compound & space group & theory & atomic volume [Å³/atom] & experiment \\
\hline
anticotunnite Li2S & - & r2SCAN+rVV10 & 14.2 & Li2S (Fm-3m): volume 15.62 Å³/atom (diffraction) \\
Si5H4 & Imm2 & r2SCAN meta-GGA & 15.7 & - \\